Simulation summary

We ran PBEsol on W4VB6 (Cmmm) and found that its calculated bandgap is 0.00 eV.
We ran HSE06@PBE on CsRbH2 (cesium rubidium hydride) (No. 123) (+2.4% biaxial strain in the (110) plane) and found that its calculated bandgap is 3.41 eV.
We ran r2SCAN on intermetallic Co2Ni3Pd3 (No. 10) (+1% uniaxial strain along [010]) and found that its calculated bandgap is 0.00 eV.
We ran LDA (VWN) on Co8Li3ZnGe4 (cobalt lithium zinc germanide) (No. 139) and found that its calculated bandgap is 0.00 eV.
When intermetallic Mo2Al3 (No. 139) (at 3 GPa) is calculated with HSE06, the calculated bandgap is 0.00 eV.
When Ag4In4Se5S3 (No. 1) (+2% biaxial strain in the (001) plane, other dimensions held) is calculated with sX-LDA, the calculated bandgap is 1.10 eV.
We ran HISS on intermetallic CoNi4 (No. 87) and found that its calculated bandgap is 0.00 eV.
When LiAlW2O8 (lithium aluminum tungsten oxide) (No. 164) is calculated with PBEsol, the calculated bandgap is 4.43 eV.
We ran r2SCAN on SnBiS (tin bismuth sulfide) (No. 12) and found that its calculated bandgap is 0.00 eV.
When Mo2Re2S7Se (P3m1) is calculated with rVV10, the calculated bandgap is 0.00 eV.
When GeP2O6F2 (No. 147) (on the lattice of TiP2O6F2) is calculated with rev-vdW-DF2, the calculated bandgap is 4.12 eV.
We ran RS-DDH on AgCdAsS4 (No. 82) and found that its calculated bandgap is 2.66 eV.
When ZnAl2O4 spinel (Fd-3m) (+4.5% shear strain between [001] and [110]) is calculated with GW (G0W0 from r²SCAN), the calculated bandgap is 6.66 eV.
We ran r²SCAN+SOC on Y4Hf3 (I4/mmm) and found that its calculated bandgap is 0.00 eV.
When Cs2AuH5 (cesium gold hydride) (No. 107) (-3% biaxial strain in the (001) plane, other dimensions held) is calculated with HSE03, the calculated bandgap is 2.01 eV.
We ran HSE06 on PdP2F12 (No. 2) (on the lattice of PdAs2F12) and found that its calculated bandgap is 2.99 eV.
We ran HSE06 on Sn5C4Si (No. 8) and found that its calculated bandgap is 0.00 eV.
We ran N12-SX on Hf2TiS5Se (No. 156) and found that its calculated bandgap is 0.71 eV.
When NiCdF6 (nickel cadmium fluoride) (No. 148) (+2% uniaxial strain along [0001]) is calculated with LDA, the calculated bandgap is 1.32 eV.
When W (No. 229) (-1% uniaxial strain along [110]) is calculated with PBEsol, the calculated bandgap is 0.00 eV. In the lab, unstrained W (Im-3m) shows a band gap of 0 eV (a metal, no gap).
We ran MS-B86bl on Y3AuZn2Al3 (P-62m) (on the lattice of Y3NiZn2Al3) and found that its calculated bandgap is 0.00 eV.
When intermetallic Ni5Al6 (No. 71) is calculated with optB88-vdW, the calculated bandgap is 0.00 eV.
When TiTaMo2O6 (titanium tantalum molybdenum oxide) (No. 146) is calculated with PBEsol, the calculated bandgap is 0.00 eV.
We ran HSE06 on karrooite (MgTi2O5) (No. 63) (-1.6% biaxial strain in the (010) plane) and found that its calculated bandgap is 4.45 eV. As measured, unstrained MgTi2O5 (Cmcm) has a band gap of 3.6 eV (298 K).